compound; space group; case; theory; remark; result; measured
Sr2PbMoO6; Fm-3m; -; HSE06@PBE; -; calculated energy gap 1.57 eV; -
ordered InP0.25As0.75; R3m; +1.5% biaxial strain in the (0001) plane; GFN1-xTB (tight binding); -; average volume per atom 28.1 Å3/atom; -
Sr2OI2; Cmmm; -; DFT (PBE); -; heat of formation -2.02 eV atom⁻¹; -
RbCaInP2; P-4m2; +2.4% biaxial strain in the (001) plane; GW (G₀W₀@PBE); -; calculated energy gap 1.45 eV; -
Pd2Ag7Cu3Sn4; Pm; -2.4% uniaxial strain along [001]; PET-OMat-S (machine-learned potential); -; "E_strain 1.703 meV per atom; uniaxial stress (+ tensile, − compressive) -1.280 GPa"; -
InBi3Te3; R3m; -; PBE+D3(BJ); -; heat of formation -0.09 eV atom⁻¹; -
InSe (indium(II) selenide); -; atomically thin sheet; DFT (PBE); -; calculated energy gap 1.45 eV; -
Hf2ZrNbO8; P-4m2; -0.75% uniaxial strain along [110]; r2SCAN meta-GGA; -; mean lateral strain ε_lat 0.186 %; -
TiWO5; I4mm; -; DFT (PBEsol); -; average volume per atom 17.3 Å3/atom; -
NiSn; Pnma; -; DFT (PBEsol); -; heat of formation -0.25 eV atom⁻¹; NiSn (phase not stated): formation enthalpy -62.7 kJ/mol (298 K)
PdNi5Al6; C2/m; +1.5% biaxial strain in the (010) plane; SevenNet-l3i5 (machine-learned potential); -; average volume per atom 12.6 Å3/atom; -
ordered Cd0.5Zn0.5Se; P3m1; -3% uniaxial strain along [1-100], other dimensions held; PET-OMat-S (machine-learned potential); -; "E_strain 5.503 meV per atom; uniaxial stress (+ tensile, − compressive) -2.250 GPa"; -
WMoRuCo; Pmmm; -; DFT (PBEsol); -; heat of formation 0.03 eV atom⁻¹; -
ordered AlP0.5As0.5; R3m; -; r2SCAN meta-GGA; -; calculated energy gap 1.75 eV; -
Co4HfZrGe4; Cmmm; -; DFT (PBEsol); -; average DOS within approximately ±0.2 eV of the Fermi level 0.641 states/eV per atom; -
L12 Ag3In; Pm-3m; -; DFT-LDA; doubtful; average DOS within approximately ±0.2 eV of the Fermi level 0.285 states/eV per atom; -
LiAg2Al; Pm-3m; -; DFT (PBE); -; heat of formation -0.20 eV atom⁻¹; -
ordered Cd0.5Zn0.5S; Ima2; -4.5% biaxial strain in the (100) plane, other dimensions held; HSE06@PBE; -; calculated energy gap 2.63 eV; -
Zr2PtNi; Amm2; -; DFT (PBEsol); -; average volume per atom 17.6 Å3/atom; -
HfZrNb2O8; P-4m2; +1% biaxial strain in the (001) plane; DFT (PBE); -; "E_strain 3.574 meV per atom; average of the two in-plane principal stresses (tension taken as positive) 5.473 GPa"; -
MnCr2O4 (manganese(II) chromite); I41md; +1.5% biaxial strain in the (100) plane; rigid-ion Morse (force field); -; average volume per atom 11.2 Å3/atom; unstrained MnCr2O4 (Fd-3m): volume 10.72 Å³/atom (diffraction)
Rh2Ni3Al10; P4/mmm; +4.5% biaxial strain in the (001) plane; DFT (PBEsol); -; "lattice parameter along the a axis 4.357 Å; cell length c 13.21 Å; mass per unit volume 4.316 g/cm^3; mean nearest-neighbour (NN) spacing 2.533 Å; shortest center-to-vertex distance in the Ni coordination polyhedron 2.509 Å; longest center-to-vertex distance in the Ni coordination polyhedron 2.662 Å"; -
L12 Ni3Ge; Pm-3m; -; CHGNet 0.3.0 (machine-learned potential); -; "speed of sound (longitudinal, polycrystalline) 5.010 km/s; polycrystalline shear wave velocity 1.922 km/s; Debye temperature from elastic constants 288.7 K"; -
NbCu; R-3m; -; SevenNet-l3i5 (machine-learned potential); -; average volume per atom 15.8 Å3/atom; -